HSE06@PBE run on rhombohedral Bi2Se3 (space group R-3m), sheet, 3 layers finished: EA = 4.99 eV
DFT-PBE run on hexagonal TiCo₆Ge₆ (space group P6/mmm) finished: E_form = -0.28 eV atom⁻¹
DFT-PBEsol run on cubic NiS(001) (space group Fm3̄m), 11.6 Å film finished: mean distance to the closest neighbouring atom = 2.229 angstrom, film thickness measured between the outermost atomic centers = 9.775 angstrom, minimum atomic pair distance r_min = 2.184 angstrom
PBE+D3(BJ) run on hexagonal MoVS₄ (space group P6̄m2), P dopant on a S site (next to 3 Mo), 1 in 16 finished: cell parameter a = 3.156 angstrom, cell length c = 11.60 angstrom, avg. dopant–NN distance (3 neighbors) = 2.419 angstrom, relative variation of the volume per atom = -1.124 %
DFT-PBEsol run on GeSiO4 (space group C2221), neutral Si vacancy, 24-atom cell finished: total magnetization of the cell = 4 μ_B, highest spin moment of any atom = 0.601 μ_B
DFT-PBEsol run on rhombohedral Ca₂N(112̄0) (space group R3̄m), 5.3 Å film finished: average DOS within approximately ±0.2 eV of the Fermi level = 0.612 states/eV per atom
DFT-PBE run on AuGa (space group Pnma) finished: cell volume per atom = 18.4 Å3/atom [experimental value: volume = 17.14 Å³/atom (diffraction)]
PET-OMat-S (machine-learned potential) run on CoPtGeSi (space group Pmc21) (remark: without LO-TO splitting) finished: ω_max(Γ) = 384 cm⁻¹
DFT-PBE run on SiO2, (0001) film, about 7 Å thick finished: EA = 4.81 eV
AM05 run on SrTiO3 (space group P4/mmm), N substituting for O (site 2 of 2), under +1% of biaxial strain in the (001) plane, 5.56% N finished: total magnetization of the cell = 1 μ_B, highest spin moment of any atom = 0.532 μ_B
DFT (LDA) run on FeS, 2D slab finished: WF = 5.06 eV
PW91 run on TiSi₂, (001) thin film, about 7 Å thick, with Ta for the outermost Si finished: average DOS within approximately ±0.2 eV of the Fermi level = 1.117 states/eV per atom
MACE-MPA-0 (machine-learned potential) run on güggenite (MgCu₂O₃), (100) facet, 8.0 Å film finished: surface energy σ = 0.79 J/m²
r2SCAN+D3(BJ) run on monoclinic Bi₃SbSeTe₅ (space group Cm), 2D slab, 1 layer finished: mh* (harmonic average over directions) = 0.485 m_e
DFT-PBEsol run on orthorhombic PtPdGe₂ (space group Pmc2₁) finished: cell volume per atom = 16.0 Å3/atom
B3LYP run on monoclinic ScInSi₂O₇ (space group C2) finished: calculated widest gap in the density of states around EF = 5.749 eV, calculated HOMO-LUMO gap = 5.749 eV
SCAN run on tetragonal RbOs₂O₆ (space group I4₁/amd), Ru dopant on an Os site, 1 in 8 (remark: doubtful: it includes the strain energy of another functional's geometry) finished: substitution energy E_sub = -0.26 eV
DFT (LDA) run on hexagonal MoSSe (space group P6̄m2), neutral S vacancy defect, 24-atom cell, from the pure elements (remark: doubtful: it includes the strain energy of another functional's geometry) finished: formation enthalpy = 3.68 eV
DFT-PBE run on monoclinic BAl₃N₄ (space group Cm) finished: mh* (harmonic average over directions) = 0.973 m_e
vdW-DF-C09 run on GeBiSbTe4 (space group R3m), sheet, 1 layer finished: calculated minimum vertical band gap = 0.985 eV [experimental value: bulk GeBiSbTe4 (trigonal, R-3m): band gap = 0.2 eV]
PET-OMat-S (machine-learned potential) run on rhombohedral BeGePAs (space group R3m) (remark: without LO-TO splitting) finished: ω_max(Γ) = 532 cm⁻¹
HSEsol run on monoclinic CuNi₂I₆ (space group C2/m), 2D slab, 1 layer (remark: not the ground state; doubtful: this k-mesh is coarse for a metal) finished: WF = 6.01 eV
DFT (r2SCAN) run on Ti3Ta3Al2C4 (space group P3m1), V substituting for Ti (site 1 of 3), 16.7% V finished: cell parameter a = 3.088 angstrom, cell length c = 18.64 angstrom, avg. dopant–NN distance (3 neighbors) = 2.036 angstrom, relative variation of the volume per atom = -1.181 %
r2SCAN+SOC run on L12 CeAl₃ (remark: doubtful: it includes the strain energy of another functional's geometry) finished: E_form = -0.36 eV atom⁻¹